Calculated properties

We ran PBEsol+U+SOC on tetragonal AgGdOS [P4/nmm] and found that its magnetic moment is 1.74 μB/atom. When NpCuSbO [P4/nmm] (+1.8% shear strain between [110] and [001]) is calculated with CHGNet 0.3.0 (machine-learned potential) (remark: doubtful: it relaxed to a cell whose proportions differ from the given one's by over 8%), the energy difference ΔE with respect to the unstrained lattice is 0.249 meV per atom and the shear component of the stress tensor is 0.230 GPa. When cubic HfMgO₆Pb₂ [F4̄3m] is calculated with AM05, the average electron effective mass is 0.38 mₑ. We ran PBEsol on zircon GdO₄V (-0.8% strain applied along the [001] axis) and found that its average Poisson strain is 0.249 %. When tetragonal Cd₂CuGaS₄ [I4̄2m] is calculated with HSE06, the calculated lowest direct bandgap is 1.923 eV and the hole effective mass (harmonic mean over directions) is 0.776 mₑ. We ran rev-vdW-DF2 on hexagonal MnS₂ [P6₃mc] ((0001) in-plane biaxial strain of -2.4%) and found that its magnetic moment is 0.89 μB/atom. When HfPtNi2Al4 [R3m] is calculated with r2SCAN, the calculated density is 8.501 g/cc, the nearest-neighbor distance averaged over all atoms is 2.488 angstrom, the a-axis length is 4.147 angstrom, the unit-cell edge length c is 23.56 angstrom and the average Hf-site bond length (14 nearest neighbors) is 2.945 angstrom. We ran r2SCAN on VC [P-6m2] and found that its density of states within about 0.2 eV of the Fermi energy is 0.346 states/eV per atom, its ⟨vF⟩ is 3.788 10⁵ m/s, its spin polarization around the Fermi energy is 10.27 %, its modulus of rigidity (Hill average) is 160.5 GPa, its Young's modulus E in the Hill approximation is 405.9 GPa and its c11 is 494.1 GPa. As measured, VC (Fm-3m) has a shear modulus of 157 GPa (298 K) and a Young's modulus of 434 GPa (ceramic, 298 K, self-bonded sintered compact). We ran r2SCAN on Ni2CuIn [Pmmn] and found that its density of states within about 0.2 eV of the Fermi energy is 0.452 states/eV per atom. We ran SevenNet-0+D3(BJ) (machine-learned potential) on monoclinic Al₂GaS₃ [C2/m] and found that its bulk modulus B0 is 34 GPa. When triclinic CrRbSe₄Sn [P1] (P1-ordered, unlike-pair fraction 56%) is calculated with PBEsol+DMFT, the largest long-lived d-shell local moment in the paramagnetic state is 3.252 μB and the largest instantaneous d-electron local moment is 3.461 μB. We ran PBEsol on orthorhombic BaMg₂Pd [Cmcm] and found that its formation energy is -0.42 eV per atom. We ran rMS-RPBEl on hexagonal BMn₆Si₂ [P6̄2m] (ferromagnetically ordered) and found that its density of states within about 0.2 eV of the Fermi energy is 0.551 states/eV per atom, its spin polarization around the Fermi energy is 28.41 % and its maximum atom-resolved spin moment is 2.848 μB. We ran r2SCAN+rVV10 on tetragonal Al₂CuNi₅ [I4/mmm] and found that its density of states within about 0.2 eV of the Fermi energy is 0.715 states/eV per atom. We ran AM05 on cubic InPdTi₆ [Pm3̄] (at 1.5 gigapascals) and found that its calculated energy gap is 0.00 eV. When orthorhombic Co₅Cu [Cmmm] ((100) in-plane biaxial strain of +0.75%) is calculated with MEAM (force field), the cell volume per atom is 11.4 Å3/atom. When trigonal C₄SiTa₂Ti [P3m1] ((101̄0) in-plane biaxial strain of +1%) is calculated with N12, the density of states within about 0.2 eV of the Fermi energy is 0.496 states/eV per atom, the energy difference ΔE with respect to the unstrained lattice is 2.231 meV per atom and the average in-plane stress (tensile positive) is 2.967 GPa. When Cu2GaAlSe4 [Aem2] is calculated with PBEsol, the formation energy is -0.50 eV per atom. We ran HSE06 on alpha-O₂Te [P4₁2₁2] and found that its calculated energy gap is 4.15 eV. Experimentally, it has a band gap of 3.58 eV (powder, 295 K, diffuse reflectance). We ran MACE-MPA-0 (machine-learned potential) on MoW6Al [P4/mmm] and found that its c44 is 99.29 GPa, its Poisson's ratio (Voigt–Reuss–Hill average) is 0.348, its polycrystalline longitudinal sound velocity is 5.201 km/s, its transverse elastic wave velocity in the polycrystal is 2.513 km/s and its θD from elastic constants is 334.5 K. When SnMoS2Se2 [P-3m1] is calculated with r2SCAN+rVV10, the density of states within about 0.2 eV of the Fermi energy is 0.220 states/eV per atom. When cubic GeHfO₃ [Pm3̄m] is calculated with PBEsol (remark: doubtful), the hole effective mass (harmonic mean over directions) is 1.646 mₑ. When rhombohedral RbSe₂Yb [R3̄m] is calculated with HSE06, the unit-cell edge length c is 23.81 angstrom and the calculated density is 5.841 g/cc. Experimentally, it has a = 4.137, c = 23.643 Å (single crystal, 200 K, single-crystal X-ray diffraction). When rhombohedral KS₂Zr [R3̄m] is calculated with PBEsol, the cell volume per atom is 21.7 Å3/atom. We ran PBEsol on monoclinic Ga₃SbSe₄Te₂ [Cm] (+1.6% strain applied along the [100] axis) (remark: doubtful) and found that its hole effective mass (harmonic mean over directions) is 0.594 mₑ. We ran r2SCAN on C3BrN [P21/m] and found that its calculated lowest direct bandgap is 4.075 eV. When trigonal Hg₃S₄Te₂Zn₃ [P3m1] is calculated with PBEsol, the formation energy is -0.32 eV per atom. When trigonal CdHg₂MgSe₄ [P3m1] (P3m1-ordered, unlike-pair fraction 10%) is calculated with HSE06, the cell volume per atom is 28.6 Å3/atom. We ran TASK on RuO4 [C2/c] (at 1 GPa) and found that its average electron effective mass is 2.73 mₑ. We ran r2SCAN+rVV10 on tetragonal GeHfNiSi [P4/nmm] (remark: doubtful: it includes the strain energy of another functional's geometry) and found that its formation energy is -0.62 eV per atom. We ran rMS-RPBEl on ScTi2N3 [P-3m1] and found that its density of states within about 0.2 eV of the Fermi energy is 0.317 states/eV per atom. We ran HSE06 on hexagonal O₃W [P6/mmm] and found that its a-axis length is 7.370 angstrom, its unit-cell edge length c is 3.790 angstrom, its calculated density is 6.479 g/cc, its nearest-neighbor distance averaged over all atoms is 1.896 angstrom, its shortest W nearest-neighbour distance is 1.895 angstrom and its d_max from W to its first coordination shell is 1.898 angstrom. In experiments on it, a = 7.298, c = 3.899 Å (diffraction). In experiments on O3W (P21/c), the density is 7.16 g/cm³ (specific gravity).